[r2SCAN] zinc vanadium oxide (ZnV2O6) in C2, monoclinic, (001) biaxial strain, ε = +1.6% (remark: doubtful: this method may have relaxed the cell to another structure than the given one): conduction-band effective mass = 4.44 m_0
[MACE-MPA-0+D3(BJ) (machine-learned potential)] In2NP in P3m1, trigonal: ΔH_f = 0.0 eV per atom
[SevenNet-0 (machine-learned potential)] CrV4N5 in R-3m, at 8 GPa (remark: doubtful: it relaxed to a cell whose proportions differ from the given one's by over 8%): average volume per atom = 8 A^3/atom
[r2SCAN] Sr2HfTiO6 in P4mm (remark: doubtful): hole effective mass (harmonic mean over directions) = 1.403 m_0
[PET-OMat-S (machine-learned potential)] Co-Cu compound Co3Cu in I4/mmm, tetragonal, (110) biaxial strain, ε = -1.6%: elastic strain energy = 5.992 meV atom⁻¹, mean biaxial stress (tension positive) = -5.454 GPa
[r2SCAN] GaAl2AsSb2 in Imm2, orthorhombic, at 3 gigapascals: lowest zone-center optical phonon frequency (negative if imaginary) = 65.54 cm-1
[PBEsol] aluminum yttrium oxide (AlYO3) in P3m1, trigonal, (0001) biaxial strain, ε = +1%: unit-cell parameter a = 3.349 Å, c = 6.101 Å, mass density = 4.592 g/cc, ⟨d_NN⟩ = 1.972 Å, smallest first-neighbour distance of aluminum = 1.779 Å, distance from aluminum to the furthest atom in its first coordination sphere = 1.942 Å; vs expt.: AlYO3 (orthorhombic, Pnma): density = 5.35 g/cm³ (single crystal, undoped)
[HSE06@PBE] ordered Hg0.5Zn0.5S0.5Se0.5 in R3m, rhombohedral: calculated bandgap = 1.2 eV
[PBEsol] alpha-cristobalite GeO2: hole effective mass (harmonic mean over directions) = 2.489 m_0, G_VRH = 22.07 GPa, aggregate Young's modulus Y (VRH) = 50.87 GPa, C11 = 46.28 GPa, C12 = 4.85 GPa, C13 = 17.74 GPa; vs expt.: GeO2 (amorphous, vitreous): shear modulus = 18.1 GPa (298 K), Young's modulus = 45 GPa (77 K)
[HSEsol] La2FeAlO6 in P4/mmm: calculated bandgap = 0.0 eV
[PBE] hafnium sulfide (Hf2S) in P6_3/mmc, hexagonal, (11-20) biaxial strain, ε = -0.75%: unit-cell parameter a = 3.369 Å, c = 11.70 Å, mass density = 11.15 g/cc, ⟨d_NN⟩ = 2.614 Å, smallest first-neighbour distance of hafnium = 2.614 Å, distance from hafnium to the furthest atom in its first coordination sphere = 2.620 Å; vs expt.: unstrained Hf2S (P63/mmc): density = 11 g/cm³ (x-ray); unstrained Hf2S (anti-2Ha-NbS2 type, P63/mmc): a = 3.37, c = 11.79 Å
[GLLB-SC] ordered W0.5Mo0.5Se0.75S0.25Te, 2D slab, in-plane strain: +1.5%, biaxial: calculated bandgap = 1.5 eV
[PET-OMAD-S (machine-learned potential)] vacancy-ordered double perovskite K2TiCl6 in Fm-3m, cubic, +1.6% uniaxial strain parallel to [110]: elastic strain energy = 0.395 meV atom⁻¹, uniaxial stress (tension positive) = 0.291 GPa
[PBEsol] BaAlGeH in P3m1, -1.5% uniaxial strain along [0001]: lowest zone-center optical phonon frequency (negative if imaginary) = 110.0 cm-1
[MACE-MPA-0 (machine-learned potential)] In5Sn in R32: average volume per atom = 27 A^3/atom
[PBE+D3(BJ)] MoSSe in P-6m2: calculated bandgap = 0.7 eV; vs expt.: MoSSe (P3m1): band gap = 1.96 eV (film, 1 layer, 13 K, scanning tunnelling spectroscopy)
[HSE06@PBE] ordered Cd0.75Zn0.25S0.5Se0.5 in Pm, monoclinic: calculated bandgap = 1.4 eV
[PBE] cobalt zirconium silicide (Co2ZrSi2) in I4/mmm, tetragonal, (110) in-plane biaxial strain of -3%, no out-of-plane cell relaxation: calculated bandgap = 0.0 eV
[non-SCC DFTB (tight binding)] α-quartz SiO2 in P3221, +3% uniaxial strain along [0001]: elastic strain energy = 2.305 meV atom⁻¹, uniaxial stress (tension positive) = 1.995 GPa
[PBE] TiTa3NbC5 in R3m, +2.25% biaxial strain in the (10-10) plane: DOS within ~0.2 eV of E_F = 0.327 states/eV per atom, elastic strain energy = 20.50 meV atom⁻¹, mean biaxial stress (tension positive) = 12.82 GPa
[optB88-vdW] ordered Ba0.5Ca0.5TiO3 in Fm-3m, cubic, (111) in-plane biaxial strain of +1.5%, no out-of-plane cell relaxation (remark: doubtful: the result may have an error that comes from the set-up or the analysis): conduction-band effective mass = 0.59 m_0
[PBE] hcp Re in P6_3/mmc, hexagonal: average volume per atom = 15 A^3/atom; vs expt.: volume = 14.71 Å³/atom (diffraction)
[PBEsol] strontium manganese titanium selenide (SrMnTiSe4) in Imma, orthorhombic, (001) biaxial strain, ε = -1.5%: DOS within ~0.4 eV of E_F = 0.264 states/eV per atom, electron spin polarization in an energy window around E_F = 46.40 %, largest atomic spin magnetic moment = 4.058 μB, elastic strain energy = 2.694 meV atom⁻¹, mean biaxial stress (tension positive) = -1.143 GPa
[PBEsol] Ge7Sn5 in R3: average volume per atom = 28 A^3/atom